DFT-PBE gives BaSnO2Te [P4/mmm] an elastic tensor component C33 of 111.6 GPa, an elastic tensor component C44 of 12.63 GPa, a Poisson's ratio (Hill) of 0.282, a longitudinal wave speed cL in a polycrystal of 4.094 km/s, an aggregate shear-wave velocity VS of 2.255 km/s and a Debye temperature (elastic) of 263.4 K.
DFT-PBEsol predicts that CrFeB4 [P-6m2] (+1% uniaxial strain parallel to [1-100]) has a mean strain normal to the load axis of -0.282 %.
DFT-PBEsol predicts that Ni2In3 [P-3m1] has a mean atomic volume of 17.2 Å³/atom. Measurements on it find a volume of 17.65 Å³/atom (diffraction).
CHGNet 0.3.0+D3(BJ) (machine-learned potential) predicts that anatase titanium dioxide [I41/amd] (+3% (001) biaxial strain, out-of-plane dimension fixed) has an E_strain of 26.55 meV per atom and an average of the two in-plane principal stresses (tension taken as positive) of 11.69 GPa.
PBE+D3(BJ) gives HfPtS2Se2 [Pm] (remark: doubtful) a static k value of 21.8.
CHGNet 0.3.0 (machine-learned potential) gives Nowotny–Juza lithium zinc phosphide a mean atomic volume of 15.7 Å³/atom. In experiments on it, the volume is 16.08 Å³/atom (diffraction).
PET-OMat-S (machine-learned potential) predicts that NiCu3Al3 [Cm] has a Voigt–Reuss–Hill shear modulus of 41.12 GPa and a VRH-averaged elastic modulus E of 111.7 GPa.
DFT-PBE predicts that Co2SiO4 [Fd-3m] (-0.5% biaxial strain in the (001) plane) has a density of 5.165 g/cc, an avg. NN distance rNN of 1.783 Å, a shortest center-to-vertex distance in the Si coordination polyhedron of 1.661 Å, a longest Si–neighbour distance in the first coordination sphere of 1.661 Å and a (001) out-of-plane strain of 0.479 %. As measured, unstrained Co2SiO4 (γ (spinel), Fd-3m) has a density of 5.173 g/cm³ (296 K, X-ray diffraction).
PET-OMat-S (machine-learned potential) predicts that Si4GeSn3 [P2] (applied [001]–[010] shear of +0.75%) has an E_strain of 0.231 meV per atom and a shear stress component of 0.348 GPa.
DFT (LDA) gives CdI2-type platinum diselenide (biaxial ε∥ = -1%, (0001) plane) a calculated bandgap of 0.00 eV. Experimentally, PtSe2 (1T, P-3m1) has a band gap of 0.62 eV (film, bilayer, scanning tunneling spectroscopy).
rVV10 predicts that SnPtS4 [P-3m1] has a reciprocal of the direction-averaged inverse hole effective mass of 1.365 mₑ.
DFT-PBEsol gives InBN2 [P-4m2] an elastic tensor component C33 of 427.9 GPa, an elastic tensor component C44 of 118.6 GPa, a Poisson's ratio (Hill) of 0.279, a longitudinal wave speed cL in a polycrystal of 7.589 km/s, an aggregate shear-wave velocity VS of 4.202 km/s and a Debye temperature (elastic) of 648.8 K.
DFT-PBEsol predicts that BaSr2O3 [P-3m1] (P-3m1 order with 17% unlike pairs) has a mean atomic volume of 18.1 Å³/atom.
SevenNet-l3i5 (machine-learned potential) predicts that Li2TaNbO6 [C2] has a lowest optical-branch frequency at the BZ center (negative for an imaginary mode) of 60.81 cm⁻¹.
DFT-PBEsol predicts that MgCdGe2P4 [I-4] (-1.2% biaxial strain in the (001) plane) (remark: doubtful) has an electron effective mass m* of 0.16 mₑ.
DFT-PBE predicts that La2PbZrO6 [R-3] has an E_form of -2.84 eV/atom.
HSE06@PBE predicts that Na2AgI3 [P-3m1] has a calculated bandgap of 3.57 eV.
BLYP predicts that TiWO5 [Amm2] (-1.6% uniaxial strain parallel to [010]) has a mean atomic volume of 13.6 Å³/atom.
DFT-r2SCAN gives gamma-CuBr [F-43m] a density of 5.266 g/cc, an avg. NN distance rNN of 2.449 Å, a cell length a of 5.656 Å and a mean Br-site bond distance (CN = 4) of 2.449 Å. Experiment gives it a density of 5.05 g/cm³ and a = 5.643 Å (sphalerite, shock-synthesized, metastable contracted cell).
DFT-r2SCAN predicts that PdAu6Cu2Sn3 [P-3m1] (at 6 GPa) has a mean density of states in a window of roughly ±0.4 eV centred on EF of 0.257 states/eV per atom.
DFT-PBE predicts that Co3PdSi4 [R3] (on the lattice of Co3NiSi4) has an avg. NN distance rNN of 2.314 Å and a mean Pd-site bond distance (CN = 13) of 2.566 Å.
DFT-PBEsol gives InVSe4 [P21/c] (+1% [010] uniaxial strain, lateral dimensions fixed) an avg. NN distance rNN of 2.514 Å, a shortest center-to-vertex distance in the Se coordination polyhedron of 2.446 Å and a longest Se–neighbour distance in the first coordination sphere of 2.925 Å.
DFT-PBE predicts that GaVO4 [Cmmm] has a reciprocal of the direction-averaged inverse hole effective mass of 1.894 mₑ.
DFT-PBEsol predicts that NiCu7 [Fm-3m] has an E_form of 0.00 eV/atom.
DFT-PBE predicts that AgCuO4 [Imma] (+1% uniaxial strain along [010]) has a mean atomic volume of 13.5 Å³/atom.
DFT-HSE06 gives Hf2CO2 [I-4m2] (3 GPa) a calculated lowest direct band-gap energy E_dir of 1.353 eV.
r2SCAN+rVV10 predicts that PtTe2 [P-3m1] (remark: without LO-TO splitting) has a maximum zone-center phonon frequency (no LO-TO splitting) of 169 cm⁻¹.
DFT-PBEsol predicts that Na2PdC2 [P-3m1] has an electron effective mass m* of 0.21 mₑ.
WC predicts that GaInO3 [R3c] (+3% (0001) biaxial strain, out-of-plane dimension fixed) has a reciprocal of the direction-averaged inverse hole effective mass of 1.613 mₑ, an E_strain of 27.45 meV per atom and an average of the two in-plane principal stresses (tension taken as positive) of 12.17 GPa.
HSE06@PBE gives Sn2BiTaO6 [Pmm2] a calculated lowest direct band-gap energy E_dir of 2.761 eV.
DFT (LDA) gives AgAl [R-3m] a mean atomic volume of 15.6 Å³/atom.
SCAN gives K2GaBO4 [F-43m] (5 GPa) a calculated bandgap of 4.40 eV.